Simulation summary

Formula; Symmetry; Method; Polycrystalline P-wave velocity [km/s]; Transverse sound velocity vt of the polycrystalline aggregate [km/s]; Debye temperature from elastic constants [K]; measured
InLaSrZn; F4̄3m; MACE-MPA-0 (machine-learned potential); 3.405; 1.943; 206.7; -
Ag₂Cu₆Ge; Imm2; DFT-PBEsol; 4.462; 1.918; 274.0; -
Ge₂Li₃Rh₆Si; Immm; DFT-HSE06; 6.190; 3.522; 506.6; -
Al₃GeRu₄; Im3̄m; DFT-r2SCAN; 6.700; 3.708; 519.7; -
AlAs₃Ga₂InSb; Amm2; PET-MAD-S 1.6 (machine-learned potential); 4.472; 2.523; 283.2; -
rock-salt GaN; Fm-3m; DFT-PBEsol; 7.677; 4.552; 710.8; GaN (P63mc): longitudinal speed of sound = 7.8 km/s (from the single-crystal elastic constants), transverse speed of sound = 4.44 km/s (from the single-crystal elastic constants), Debye temperature = 653 K (single crystal, from elastic constants, average of measured single-crystal elastic constants)
ZnGa2Se2S2; C2; HISS+SOC; 4.521; 2.619; 307.9; -
AuMg₃Rh₂; Cmmm; DFT-PBEsol; 4.848; 2.698; 360.4; -